- ZrO2 (P42/nmc): HSE06 calculated band gap 5.73 eV [measured: band gap = 5.8 eV (tetragonal)]
- Li6AsO5Cl (F-43m, cubic), +0.75% equibiaxial strain in (001): HSE06@PBE calculated band gap 5.62 eV
- CrB-type CaSi (Cmcm, orthorhombic): PBEsol V/N 23.0 Å^3/atom [measured: volume = 24.22 Å³/atom (diffraction)]
- ordered In0.25Ga0.75N (Pc, monoclinic): GFN1-xTB (tight binding) V/N 13.9 Å^3/atom
- ReTiSi (P-62m, hexagonal), +3% [0001] uniaxial strain: r2SCAN min. optical phonon freq. at Γ (imag. as negative) 145.5 cm^-1
- ScAl3O6 (R3), +2.4% uniaxial strain along [0001]: HSE03 calculated band gap 6.97 eV
- InSbSe3 (R3m, rhombohedral), using the BiSbSe3 cell parameters: LDA calculated minimum direct energy gap 0.644 eV [measured: unstrained InSbSe3 (Pnma): band gap = 0.92 eV (optical measurement)]
- CsCl-type AlNi, +1% [111] uniaxial strain: EAM (force field) V/N 11.4 Å^3/atom [measured: unstrained AlNi (Pm-3m): volume = 11.96 Å³/atom (diffraction)]
- MoS2, sheet: r2SCAN ionisation energy 6.09 eV
- ordered Zr0.5Ti0.5O2 (Pmma, orthorhombic), +0.75% [010] uniaxial strain: rigid-ion Morse (force field) V/N 13.0 Å^3/atom
- HfSSe (P3m1, trigonal): GW (G0W0 from LDA) calculated minimum direct energy gap 2.261 eV
- SnCs2I6 (Fm-3m, cubic): MACE-MPA-0 (machine-learned potential) V/N 48.2 Å^3/atom [measured: volume = 43.67 Å³/atom (293 K, diffraction)]
- Sc2GeSiO7 (Cm): PBEsol E_form -2.94 eV atom⁻¹
- ordered Zr0.25Ti1.75N (Amm2, orthorhombic): PBE (remark: without LO-TO splitting) highest Γ-point phonon frequency 618 cm^-1
- SiGe (P3m1): PBE V/N 22.1 Å^3/atom
- HgPbSe2 (P-6m2, hexagonal): PBE+D3(BJ) unit cell dimension a 4.335 Å, c-axis length 16.59 Å, D_calc 6.960 g/cm^3, average nearest-neighbor distance ⟨d_NN⟩ 2.723 Å, shortest Pb–X distance (X in the first shell) 2.860 Å, d_max from Pb to its first coordination shell 2.860 Å
- antiperovskite RhFe3N (Pm-3m, cubic): PBE V/N 11.4 Å^3/atom
- L10 NiPt (P4/mmm): PBE c-axis Drude plasma frequency 6.628 eV, ρ_0λ averaged over transport directions 4.992 10⁻¹⁶ Ω m², basal-plane ρλ 4.974 10⁻¹⁶ Ω m², product of resistivity and electron mean free path along the c direction 5.028 10⁻¹⁶ Ω m²
- Zr2CaBaO6 (Amm2, orthorhombic): PBE V/N 14.7 Å^3/atom
- SiO2 (P6222, hexagonal), pressurized to 5 GPa: HSE06 calculated band gap 7.41 eV [measured: SiO2 (amorphous, fused silica) at ambient pressure: band gap = 8.9 eV]
- WC-type MoN (P-6m2, hexagonal): PW91 mean density of states in a window of roughly ±0.2 eV centred on E_F 0.534 states/eV per atom, average Fermi velocity 6.369 10⁵ m/s
- Ga2NP (P-4m2, tetragonal): PBE E_form -0.25 eV atom⁻¹
- GeSiSb2O (Cc, monoclinic), -2% [001] uniaxial strain: PBEsol energy difference ΔE with respect to the unstrained lattice 1.066 meV atom⁻¹, σ_uniaxial (tensile > 0) -0.771 GPa
- Al4Sr (I4/mmm, tetragonal): PBE mean density of states in a window of roughly ±0.2 eV centred on E_F 0.252 states/eV per atom
- KNO3 (R3m), +1% uniaxial strain along [1-100]: HSE06@PBE calculated band gap 5.09 eV
- WSr2O5 (C2/m, monoclinic): PBEsol V/N 17.2 Å^3/atom
- MgCd4ZnTe6 (Cm), -0.5% biaxial strain in the (001) plane: LDA electron effective mass m* 0.07 mₑ
- YTaSe4 (P-6m2): r²SCAN+D3(BJ) mean density of states in a window of roughly ±0.2 eV centred on E_F 1.069 states/eV per atom
- WNbZrC3 (P3m1, trigonal): MACE-MPA-0 (machine-learned potential) min. optical phonon freq. at Γ (imag. as negative) 62.28 cm^-1
- ZnNi3O4 (R-3m), -2% biaxial strain in the (0001) plane: PBEsol (0001) out-of-plane strain 2.427 %
- CuPt3 (Pmmm, orthorhombic), -2.4% [001] uniaxial strain: PBE d_max from Pt to its first coordination shell 2.775 Å
- TiWZr2O8 (Pm, monoclinic): r²SCAN+rVV10 (remark: doubtful: it includes the strain energy of another functional's geometry) E_form -3.18 eV atom⁻¹